## tetragonal In₃GaSb₂As₂ (space group P-4m2, No. 115)
DFT-r2SCAN results
lowest optical phonon at the zone centre (negative if imaginary): 28.90 cm⁻¹

## Hf2SiN4 (space group I-42d)
DFT-PBE results
energy of formation: -1.39 eV per atom

## tetragonal HfGeO₄ (space group I4₁md, No. 109)
SevenNet-l3i5 (machine-learned potential) results
elastic constant C44: 106.8 GPa
Poisson's ratio (Hill average): 0.292
longitudinal speed of sound in a polycrystal: 6.505 km/s
transverse speed of sound in a polycrystal: 3.524 km/s
elastic Debye temperature: 521.9 K

## TaNbO5 (space group Pm), -2.25% uniaxial strain along [100], other dimensions held
GW (G0W0 from PBE) results
computed smallest direct gap: 3.590 eV

## monoclinic GaSi₁₁ (space group Cm, No. 8)
DFT-PBEsol results
volume: 15.2 Å³ per atom

## orthorhombic TiSi₂O₆ (space group C222, No. 21)
rigid-ion Morse (force field) results
lowest optical phonon at the zone centre (negative if imaginary): -55.23 cm⁻¹

## tetragonal Al₄NPAs₂ (space group P-42m, No. 111)
GFN1-xTB (tight binding) results
shear modulus (Hill average): 29.12 GPa
Young's modulus (Hill average): 77.06 GPa
elastic constant C11: 103.3 GPa
elastic constant C12: 59.08 GPa
elastic constant C13: 56.90 GPa
elastic constant C33: 100.9 GPa

## Ge3Hf3N8 (space group P-6), +1% biaxial strain in the (0001) plane
DFT-HSE06 results
computed band gap: 2.87 eV

## HSnPSe₃, 2D form
LAK results
computed band gap: 1.68 eV

## trigonal Ga₂AsSb (space group P3m1, No. 156), at the lattice parameters of In₂AsSb
DFT-PBEsol results
remark: without LO-TO splitting
top optical phonon: 189 cm⁻¹

## monoclinic YLuTa₂O₈ (space group P2, No. 3)
DFT-PBE results
volume: 12.5 Å³ per atom

## zinc-blende AlSb, -3% uniaxial deformation along [111], cell otherwise fixed
DFT-PBE results
mean distance to the nearest neighbour: 2.652 Å
shortest distance from Sb to its first shell of neighbours: 2.652 Å
longest distance from Sb to its first shell of neighbours: 2.678 Å

## Ga2AlP3 (space group I-4m2), -1.5% biaxial strain in the (001) plane
DFT-PBEsol results
computed band gap: 1.32 eV

## monoclinic GaAl₃As₃Sb (space group Cm, No. 8), +1.5% [001]/[010] shear strain
PET-OMAD-S (machine-learned potential) results
energy relative to the unstrained cell: 0.594 meV/atom
shear stress: 0.543 GPa

## Pt4GeSi3 (space group Cmc21), +1% biaxial strain in the (001) plane
DFT-PBEsol results
density of states within about 0.4 eV of the Fermi level: 0.265 states/eV per atom
energy relative to the unstrained cell: 2.556 meV/atom
mean in-plane stress, positive in tension: 2.736 GPa

## zinc-blende BP
DFT (LDA) results
volume: 11.3 Å³ per atom
experiment: volume = 11.77 Å³/atom (diffraction)

## WTi2VSi4 (space group Pmm2)
DFT-r2SCAN results
computed band gap: 0.00 eV

## tetragonal CrO (space group P4₂/mmc, No. 131), +1.6% isotropic strain within the (001) plane
DFT-PBEsol results
largest spin moment on one atom: 3.058 μB
energy relative to the unstrained cell: 1.466 meV/atom
mean in-plane stress, positive in tension: 1.577 GPa

## WMoO₆, 2D form, strained +2.4% along both in-plane axes
DFT-PBEsol results
remark: doubtful
mean electron mass: 0.78 electron masses

## WMoCo6 (space group P-6m2), +1.6% biaxial strain in the (11-20) plane
EAM (force field) results
energy relative to the unstrained cell: -17.16 meV/atom
mean in-plane stress, positive in tension: 0.308 GPa

## trigonal InGa₄AlAs₆ (space group P3m1, No. 156)
SevenNet-l3i5 (machine-learned potential) results
energy of formation: -0.33 eV per atom

## In7AlP3Sb5 (space group P3m1), +0.8% biaxial strain in the (0001) plane
HSEsol results
computed band gap: 0.00 eV

## antiperovskite Fe₃GaC
DFT-PBEsol results
net moment: 0.61 μB per atom

## Sr2TiNbO6 (space group P4/mmm), +2.4% uniaxial strain along [110]
DFT-r2SCAN results
density of states within about 0.2 eV of the Fermi level: 0.203 states/eV per atom
energy relative to the unstrained cell: 5.404 meV/atom
uniaxial stress, positive in tension: 5.938 GPa